Ti2ZrS4Se2 (P3m1, trigonal) (biaxially strained by +0.5% in the (0001) plane) was studied in r²SCAN (remark: doubtful: the gap is so narrow that the bands may be crossed or inverted), where its calculated Eg equals 0.1 eV.

Within HSE06+D3(BJ), SeO2 (C2/c, monoclinic) (remark: doubtful: it relaxed to a cell whose proportions differ from the given one's by over 8%; without LO-TO splitting) is found to have a highest optical phonon frequency at Γ of 795 cm⁻¹.

Ge7STe6 (R-3m, rhombohedral) was studied in revPBE0+SOC, where its calculated Eg^dir equals 0.838 eV.

Mg4CdZnO6 (P-3m1) (-1.6% uniaxial strain along [0001]) was studied in PET-OMat-S (machine-learned potential), where its isotropic average of the lattice thermal conductivity tensor at 300 K equals 7.497 W m⁻¹ K⁻¹, its κL (⊥ c, 300 K) equals 8.190 W m⁻¹ K⁻¹, its κL along the c axis at 300 K equals 6.110 W m⁻¹ K⁻¹ and its directionally averaged lattice thermal conductivity at 300 K without isotope scattering equals 7.672 W m⁻¹ K⁻¹.

HfCuSn (F-43m, cubic) (in the unit cell of HfIrSn) was studied in GGA-PBEsol, where its DOS near EF (about ±0.2 eV) equals 0.550 states/eV per atom, its average band velocity magnitude at EF equals 5.307 10⁵ m/s, its intraband plasma frequency ωp (isotropic average) equals 4.522 eV and its ρ0λ averaged over transport directions equals 13.13 10⁻¹⁶ Ω m².

Within QSGW, KTaO3 (Pm-3m, cubic) is found to have a calculated Eg^dir of 5.317 eV. In experiments on it, the smallest direct gap is 4.35 eV (single crystal, spectroscopic ellipsometry).

Within PET-OMat-S (machine-learned potential), ordered Ba0.5Ca0.5MoO4 (I-4, tetragonal) is found to have a G_Hill of 23.17 GPa, a VRH Young's modulus of 61.71 GPa, a highest Γ-point phonon frequency of the simulation cell of 821.1 cm⁻¹, a ΔH_mix relative to BaMoO4 (I41/a) and CaMoO4 (I41/a) of 32.52 meV per atom, a ν (Hill average) of 0.332 and a longitudinal wave velocity of the polycrystalline aggregate of 4.547 km/s.

Ga5Al2P3Sb4 (R3m, rhombohedral) (P = 3 GPa) was studied in GGA-PBEsol (remark: without LO-TO splitting), where its highest optical phonon frequency at Γ equals 452 cm⁻¹.